Calculated properties

| formula | space group | system | method | remark | result | measured |
|---|---|---|---|---|---|---|
| orthorhombic Ru3PtNi2 | Pmma, #51 | - | HSE | - | calculated bandgap energy 0.00 eV | - |
| ZrCo2Sb | P63/mmc | - | r²SCAN | - | calculated bandgap energy 0.00 eV | - |
| scheelite-type yttrium orthovanadate | - | +2.4% biaxial strain parallel to (100) | HSE | - | calculated minimum vertical band gap 4.438 eV; strain energy 8.752 meV atom⁻¹; average in-plane stress (σ_xx + σ_yy)/2 (tensile > 0) 4.946 GPa | unstrained YVO4 (I41/amd): band gap = 3.78 eV (optical absorption) |
| tetragonal Cs2VI5Br | I4mm, #107 | - | r²SCAN | doubtful: the smearing may have much effect on the result | net magnetization 0.11 Bohr magnetons per atom | - |
| ZrHf2S | Cmcm | - | vdW-DF-cx | - | calculated bandgap energy 0.00 eV | - |
| cubic BiAlH6 | Fm-3m, #225 | - | r²SCAN | doubtful: two programs disagree under PBEsol | refractive index at a wavelength of 589 nm 4.385; 193 nm extinction coefficient 1.159 | - |
| orthorhombic Mg2AlSi2 | Immm, #71 | uniaxial [010] strain of +1.6%, laterally clamped | optB88-vdW | - | D(E) averaged from about 0.2 eV below to about 0.2 eV above E_F 0.367 states/eV per atom | - |
| Mn4PdPtNi4 | P4/m | - | r2SCAN+rVV10 | - | D(E) averaged from about 0.2 eV below to about 0.2 eV above E_F 0.533 states/eV per atom; electron spin polarization in an energy window around E_F -37.51 %; largest atomic spin magnetic moment 3.797 μB; orbital contribution to the magnetic moment of the most magnetic element 0.009 μB | - |
| trigonal In4Pb | P-3m1, #164 | - | WC | - | calculated bandgap energy 0.00 eV | - |
| tetragonal Zr2ScFe2Cu | I4mm, #107 | +2.4% biaxial strain parallel to (110) | r²SCAN | - | (110) out-of-plane strain -1.503 % | - |
| monoclinic Ti8C2N3 | C2/m, #12 | - | GGA-PBEsol | - | D(E) averaged from about 0.4 eV below to about 0.4 eV above E_F 0.500 states/eV per atom | - |
| Zr2NiSi3 | P63/mmc | - | GGA-PBEsol | - | D(E) averaged from about 0.4 eV below to about 0.4 eV above E_F 0.412 states/eV per atom | - |
| orthorhombic WMoIrCu | Pmm2, #25 | - | r²SCAN | - | calculated bandgap energy 0.00 eV | - |
| monoclinic CH7N7O4 | Pc, #7 | +1.5% biaxial strain in (001), no Poisson relaxation | r2SCAN+D4 | - | strain energy 0.496 meV atom⁻¹; average in-plane stress (σ_xx + σ_yy)/2 (tensile > 0) 0.546 GPa | - |
| Ga2TeS | P3m1 | P3m1 order with 33% unlike pairs | r2SCAN+D3(BJ) | - | formation enthalpy -0.54 eV per atom | - |
| monoclinic Ag2CdSiTe4 | C2, #5 | - | optPBE-vdW | doubtful: it includes the strain energy of another functional's geometry | energy relative to the I-42m ordering -6.647 meV atom⁻¹ | - |